First-principles data

Calculations on LiCdPS4 (I-4) with DFT-PBEsol yield a ρ of 2.881 g/cm3, a ⟨d_NN⟩ of 2.170 Å, a unit-cell parameter a of 5.927 Å, a length of lattice vector c of 9.140 Å and a ⟨d_NN⟩ (Cd site, 4-fold coordination) of 2.526 Å.

With DFT-PBEsol, we obtain for molybdenum (Im-3m) (+1.6% biaxial strain in the (001) plane) a ρ of 10.18 g/cm3, a ⟨d_NN⟩ of 2.730 Å, a shortest Mo nearest-neighbour distance of 2.730 Å, a maximum first-shell bond length around molybdenum of 2.730 Å and an out-of-plane strain ε_⊥ for the (001) orientation of -1.039 %. Measurements on unstrained Mo (bcc, Im-3m) find a density of 10.22 g/cm³ (293 K).

With DFT-PBEsol, we obtain for Cd3ZnS4 (P-4m2) a ρ of 4.727 g/cm3, a ⟨d_NN⟩ of 2.455 Å, a unit-cell parameter a of 4.022 Å, a length of lattice vector c of 11.53 Å and a ⟨d_NN⟩ (Zn site, 4-fold coordination) of 2.356 Å.

Calculations on Pt3Au (Pm-3m) with DFT-PBEsol yield a ρ of 20.99 g/cm3, a ⟨d_NN⟩ of 2.797 Å, a unit-cell parameter a of 3.955 Å, a Pt–neighbour distance averaged over the 12 closest atoms of 2.797 Å and an Au–neighbour distance averaged over the 12 closest atoms of 2.797 Å.

Calculations on NaCl-type hafnium monocarbide with DFT-PBEsol yield a ρ of 12.94 g/cm3, a ⟨d_NN⟩ of 2.303 Å, a unit-cell parameter a of 4.607 Å and a Hf–neighbour distance averaged over the 6 closest atoms of 2.303 Å. Experiment gives HfC (Fm-3m) a density of 12.67 g/cm³ (rock salt, theoretical density) and a = 4.636 Å (powder, X-ray diffraction).

Calculations on 3C-silicon carbide (-2% uniaxial strain along [001]) with DFT-PBEsol yield a ρ of 3.233 g/cm3, a ⟨d_NN⟩ of 1.884 Å, a shortest C nearest-neighbour distance of 1.884 Å, a maximum first-shell bond length around carbon of 1.884 Å and an average strain perpendicular to the loading direction of 0.552 %. As measured, unstrained SiC (cubic, F-43m) has a density of 3.2 g/cm³ (298 K).

Calculations on HfPd2In (Fm-3m) with DFT-PBEsol yield a ρ of 12.25 g/cm3, a ⟨d_NN⟩ of 2.814 Å, a unit-cell parameter a of 6.498 Å and a ⟨d_NN⟩ (In site, 8-fold coordination) of 2.814 Å. As measured, it has a = 6.53 Å (L2_1 Heusler, polycrystal, powder XRD).

With DFT-r2SCAN, we obtain for δ-titanium dihydride (Fm-3m) (+2% biaxial strain in the (001) plane) a ρ of 3.904 g/cm3, a ⟨d_NN⟩ of 1.905 Å, a shortest H nearest-neighbour distance of 1.905 Å, a maximum first-shell bond length around hydrogen of 1.905 Å and an out-of-plane strain ε_⊥ for the (001) orientation of -4.543 %. Experiment gives unstrained TiH2 (fcc, Fm-3m) a density of 3.752 g/cm³.

Calculations on ScGaN2 (P-4m2) with DFT-PBEsol yield a ρ of 4.641 g/cm3, a ⟨d_NN⟩ of 2.012 Å, a unit-cell parameter a of 3.300 Å, a length of lattice vector c of 9.378 Å and a ⟨d_NN⟩ (Sc site, 4-fold coordination) of 2.076 Å.

With DFT-PBEsol, we obtain for Cu2RhAg (P3m1) a ρ of 10.50 g/cm3, a ⟨d_NN⟩ of 2.563 Å, a unit-cell parameter a of 2.672 Å, a length of lattice vector c of 8.644 Å and a ⟨d_NN⟩ (Cu site, 12-fold coordination) of 2.621 Å.

With DFT-PBEsol, we obtain for cubic K3Sb (Fm-3m) a ρ of 2.739 g/cm3. Measurements on K3Sb (Fm-3m) find a density of 2.59 g/cm³ (cubic, BiF3 type, X-ray density).

With DFT-r2SCAN, we obtain for KAs4O6I (P6/mmm) a ρ of 4.145 g/cm3, a ⟨d_NN⟩ of 2.077 Å, a unit-cell parameter a of 5.295 Å, a length of lattice vector c of 9.265 Å and a ⟨d_NN⟩ (I site, 24-fold coordination) of 3.822 Å. In experiments on it, a = 5.281, c = 9.169 Å (diffraction).

Calculations on Li2HCl (P4/mmm) with DFT-PBEsol yield a ρ of 1.568 g/cm3, a ⟨d_NN⟩ of 2.350 Å, a Cl–neighbour distance averaged over the 6 closest atoms of 2.371 Å and a H–neighbour distance averaged over the 6 closest atoms of 2.371 Å.

Calculations on CdHgSe2 (P-4m2) with DFT-PBEsol yield a ρ of 6.827 g/cm3, a ⟨d_NN⟩ of 2.645 Å, a unit-cell parameter a of 4.333 Å, a length of lattice vector c of 6.102 Å and a ⟨d_NN⟩ (Se site, 4-fold coordination) of 2.650 Å.

Calculations on RuNbCN (R3m) with DFT-PBEsol yield a ρ of 8.691 g/cm3, a ⟨d_NN⟩ of 2.062 Å, a unit-cell parameter a of 3.149 Å, a length of lattice vector c of 14.69 Å and a ⟨d_NN⟩ (Ru site, 6-fold coordination) of 2.212 Å.

With DFT-PBEsol, we obtain for delafossite CuRhO2 a ρ of 7.136 g/cm3, a ⟨d_NN⟩ of 1.877 Å, a unit-cell parameter a of 3.072 Å, a length of lattice vector c of 16.95 Å and a ⟨d_NN⟩ (Rh site, 6-fold coordination) of 2.037 Å. As measured, it has a = 3.075, c = 17.165 Å (diffraction).

With DFT-PBEsol, we obtain for C15 SrIr2 (+3% biaxial strain in the (001) plane) a ρ of 13.68 g/cm3, a ⟨d_NN⟩ of 2.835 Å, a shortest Ir nearest-neighbour distance of 2.701 Å, a maximum first-shell bond length around iridium of 2.782 Å and an out-of-plane strain ε_⊥ for the (001) orientation of -3.121 %.

With DFT-PBEsol, we obtain for TaP (P-6m2) a ρ of 11.37 g/cm3, a ⟨d_NN⟩ of 2.518 Å, a unit-cell parameter a of 3.282 Å, a length of lattice vector c of 3.316 Å and a ⟨d_NN⟩ (Ta site, 6-fold coordination) of 2.518 Å. As measured, TaP (I41md) has a density of 11.1 g/cm³.

Calculations on yttrium dicarbide (P6/mmm) with DFT-PBEsol yield a ρ of 6.476 g/cm3, a ⟨d_NN⟩ of 1.986 Å, a unit-cell parameter a of 2.922 Å, a length of lattice vector c of 3.917 Å and a ⟨d_NN⟩ (C site, 3-fold coordination) of 1.687 Å. Experimentally, YC2 (I4/mmm) has a density of 4.58 g/cm³ (X-ray density).

Calculations on antifluorite disodium oxide with DFT-PBEsol yield a ρ of 2.455 g/cm3, a ⟨d_NN⟩ of 2.388 Å, a unit-cell parameter a of 5.515 Å and a ⟨d_NN⟩ (Na site, 4-fold coordination) of 2.388 Å. When it is measured, the density is 2.36 g/cm³ and a = 5.55 Å (fluorite, X-ray diffraction).

With DFT-PBEsol, we obtain for Cd2TeS (Cm) a ρ of 5.462 g/cm3, a ⟨d_NN⟩ of 2.608 Å, a unit-cell parameter a of 16.08 Å, a b-axis length of 4.369 Å, a length of lattice vector c of 7.517 Å and a conventional unit-cell parameter β of 117.7 °.

With DFT-PBEsol, we obtain for AuGaO2 (P63/mmc) a ρ of 10.35 g/cm3, a ⟨d_NN⟩ of 2.018 Å, a unit-cell parameter a of 3.001 Å, a length of lattice vector c of 12.29 Å and a ⟨d_NN⟩ (Au site, 2-fold coordination) of 2.076 Å.

With DFT-PBEsol, we obtain for zincblende cadmium sulphide (F-43m) (-1.2% biaxial strain in the (001) plane) a ρ of 4.868 g/cm3, a ⟨d_NN⟩ of 2.521 Å, a shortest Cd nearest-neighbour distance of 2.521 Å, a maximum first-shell bond length around cadmium of 2.521 Å and an out-of-plane strain ε_⊥ for the (001) orientation of 1.761 %. As measured, unstrained CdS (cubic, F-43m) has a density of 4.82 g/cm³.

With DFT-PBEsol, we obtain for AlRh (R-3m) a ρ of 8.215 g/cm3, a ⟨d_NN⟩ of 2.574 Å and an Al–neighbour distance averaged over the 8 closest atoms of 2.574 Å. As measured, AlRh (Pm-3m) has a density of 8.1 g/cm³ (X-ray).

With DFT-PBEsol, we obtain for CsVBr3 (P63/mmc) a ρ of 4.575 g/cm3, a ⟨d_NN⟩ of 2.827 Å, a unit-cell parameter a of 7.457 Å, a length of lattice vector c of 6.384 Å and a ⟨d_NN⟩ (V site, 6-fold coordination) of 2.601 Å. In experiments on it, a = 7.56, c = 6.32 Å (CsNiCl3 type).

Calculations on TaTiMoP3 (P3m1) with DFT-PBEsol yield a ρ of 7.813 g/cm3, a ⟨d_NN⟩ of 2.464 Å, a unit-cell parameter a of 3.228 Å, a length of lattice vector c of 9.836 Å and a ⟨d_NN⟩ (Ti site, 6-fold coordination) of 2.490 Å.

Calculations on Hf2CN (P4/mmm) with DFT-PBEsol yield a ρ of 13.46 g/cm3, a ⟨d_NN⟩ of 2.277 Å, a unit-cell parameter a of 3.221 Å, a length of lattice vector c of 4.557 Å and a ⟨d_NN⟩ (Hf site, 6-fold coordination) of 2.278 Å.

Calculations on PbH2 (P42/mnm) with DFT-PBEsol yield a ρ of 7.498 g/cm3, a ⟨d_NN⟩ of 2.212 Å, a unit-cell parameter a of 4.955 Å, a length of lattice vector c of 3.774 Å and a ⟨d_NN⟩ (Pb site, 6-fold coordination) of 2.262 Å.

With DFT-PBEsol, we obtain for WRu2Al (Fm-3m) a ρ of 12.26 g/cm3, a ⟨d_NN⟩ of 2.629 Å, a unit-cell parameter a of 6.071 Å and a ⟨d_NN⟩ (W site, 8-fold coordination) of 2.629 Å.

Calculations on zincblende zinc(II) selenide with DFT-PBEsol yield a ρ of 5.370 g/cm3, a ⟨d_NN⟩ of 2.438 Å, a unit-cell parameter a of 5.631 Å and a ⟨d_NN⟩ (Se site, 4-fold coordination) of 2.438 Å. Measurements on it find a density of 5.27 g/cm³ (zincblende) and a = 5.67 Å (298 K).

Calculations on Ti2VB6 (R-3m) with DFT-PBEsol yield a ρ of 4.803 g/cm3, a ⟨d_NN⟩ of 1.929 Å, a unit-cell parameter a of 5.204 Å, a length of lattice vector c of 9.354 Å, a Ti–neighbour distance averaged over the 12 closest atoms of 2.333 Å and a V–neighbour distance averaged over the 12 closest atoms of 2.331 Å.

Calculations on CdHg3S4 (Cm) with DFT-PBEsol yield a ρ of 6.897 g/cm3, a ⟨d_NN⟩ of 2.539 Å, a unit-cell parameter a of 15.34 Å, a b-axis length of 4.160 Å, a length of lattice vector c of 7.193 Å and a conventional unit-cell parameter β of 117.9 °.